{"formula": "trigonal Al2AsSb", "sg": "P3m1", "xc": "PET-OMat-S (machine-learned potential)", "remark": "without LO-TO splitting", "top zone-centre optical mode [cm-1]": 357}
{"formula": "wurtzite silicon carbide", "xc": "PET-OMAD-S (machine-learned potential)", "remark": "without LO-TO splitting", "top zone-centre optical mode [cm-1]": 839, "expt.": "SiC (3-layer polytype, F-43m): highest zone-centre phonon 795 cm⁻¹ (Raman)"}
{"formula": "monoclinic Ni3PdSi4", "sg": "Pm", "xc": "DFT-PBEsol", "remark": "without LO-TO splitting", "top zone-centre optical mode [cm-1]": 423}
{"formula": "Ni4GeSi3", "sg": "Pm", "xc": "PET-OMat-S (machine-learned potential)", "remark": "without LO-TO splitting", "top zone-centre optical mode [cm-1]": 393}
{"formula": "orthorhombic WVN2", "sg": "Pmm2", "xc": "PET-OMat-S (machine-learned potential)", "remark": "without LO-TO splitting", "top zone-centre optical mode [cm-1]": 632}
{"formula": "MoSSe", "sg": "P-6m2", "case": "+1.5% biaxial strain in the (0001) plane, other dimensions held", "xc": "SevenNet-0+D3(BJ) (machine-learned potential)", "remark": "without LO-TO splitting", "top zone-centre optical mode [cm-1]": 438, "expt.": "MoSSe (Janus 2H-type monolayer, P3m1): highest zone-centre phonon 444 cm⁻¹ (monolayer, 10 K, Raman)"}
{"formula": "monoclinic Zr5Hf2CN6", "sg": "Cm", "xc": "PET-OMat-S (machine-learned potential)", "remark": "without LO-TO splitting", "top zone-centre optical mode [cm-1]": 589}
{"formula": "stannite-type copper cadmium tin selenide", "xc": "DFT-PBEsol", "remark": "without LO-TO splitting", "top zone-centre optical mode [cm-1]": 225}
{"formula": "PbSrPCl", "case": "nanosheet", "xc": "DFT-PBEsol", "remark": "without LO-TO splitting", "top zone-centre optical mode [cm-1]": 282}
{"formula": "Cs2SnI6", "sg": "Fm-3m", "xc": "DFT-PBE", "remark": "without LO-TO splitting", "top zone-centre optical mode [cm-1]": 150}
{"formula": "ZnO (zinc oxide)", "case": "[1-100] axis strained uniaxially by -0.8%", "xc": "Tersoff (force field)", "remark": "without LO-TO splitting", "top zone-centre optical mode [cm-1]": 677, "expt.": "ZnO (P63mc): highest zone-centre phonon 552 cm⁻¹ (the silent B1 mode, at 10 K, by inelastic neutron scattering, on a single crystal)"}
{"formula": "TiCoAl2", "sg": "Fm-3m", "xc": "PET-OMat-S (machine-learned potential)", "remark": "without LO-TO splitting", "top zone-centre optical mode [cm-1]": 346}